Crystal & Space group & Case & Functional & Remark & Result & experiment \\
\hline
monoclinic PtSnZrSe4S2 & Cm & - & r²SCAN+rVV10 & - & reciprocal of the direction-averaged inverse hole effective mass 0.565 m0; energy relative to the composition-weighted average of ZrSnPtS6 and ZrSnPtSe6 in their Cm forms 2.897 meV atom⁻¹ & - \\
rhombohedral AgP2BiSe6 & R-3 & free-standing 2D crystal, 1-layer slab & LDA & doubtful & reciprocal of the direction-averaged inverse hole effective mass 0.919 m0 & - \\
In3Ga5Se4S4 & Pm & sheet, 2 layers & r²SCAN+D3(BJ) & - & reciprocal of the direction-averaged inverse hole effective mass 5.723 m0 & - \\
monoclinic In2Rb2As2O & C2/m & - & mTASK & doubtful & reciprocal of the direction-averaged inverse hole effective mass 0.724 m0 & - \\
trigonal Ba3As2S8 & P-3m1 & - & PBEsol & doubtful & reciprocal of the direction-averaged inverse hole effective mass 0.651 m0 & - \\
Rb2PdO2 & Cmc21 & - & r2SCAN & - & reciprocal of the direction-averaged inverse hole effective mass 2.241 m0 & - \\
Ag2HgSiOTe2Se & Cm & - & PBEsol & doubtful: the gap is so narrow that the bands may be inverted & reciprocal of the direction-averaged inverse hole effective mass 0.314 m0 & - \\
orthorhombic AlCuO2 & Cmcm & - & r2SCAN & doubtful: two programs disagree under PBEsol & reciprocal of the direction-averaged inverse hole effective mass 5.004 m0 & AlCuO2 (delafossite 3R, R-3m): hole mass 0.9 m_e (single crystal, in the basal plane, 300 K, ARPES) \\